With a Pourbaix diagram (r2SCAN, with tabulated energies of ions and oxides), we obtain for TlNbO3 (space group Ima2) a largest share of its atoms other than O and H that dissolve or leave as gas at pH 1 from −0.7 to 0.7 V of 50 %, a volume of the solids with oxygen that it turns into where it is least stable at pH 1 from −0.7 to 0.7 V, over its own of 0.0 and a largest driving force to decompose in water at pH 1 from −0.7 to 0.7 V of 0.40 eV per atom. With r2SCAN+rVV10, we obtain for PbF4 (space group I41/amd) a volume of 12.9 Å³ per atom. In the lab, PbF4 (I4/mmm) shows a volume of 14.48 Å³/atom (diffraction). Calculations on VLiSi2O6 clinopyroxene (space group C2/c) with r2SCAN+U yield a density of 3.36 g/cm³ and an energy above competing phases of -14 meV/atom. With PBEsol, we obtain for Pt3Ac2Si (space group P6/mmm) a formation energy of -1.05 eV per atom. With r2SCAN+rVV10, we obtain for CdCs2I4 (space group Cmc21) a net magnetic moment of 0.00 μB per atom. Calculations on GaLuO3 (space group R-3) with r2SCAN yield a density of 8.44 g/cm³, an energy above competing phases of 121 meV/atom and a cohesive energy of 6.02 eV/atom. Measurements on GaLuO3 (phase not stated) find a density of 8.8 g/cm³. Calculations on VTiLi2O4 (space group P-1) with r2SCAN yield a density of 4.25 g/cm³, an energy above competing phases of -15 meV/atom and a cohesive energy of 5.73 eV/atom. With PBE, we obtain for Pt2CaB2 (space group Fddd) a volume of 15.7 Å³ per atom.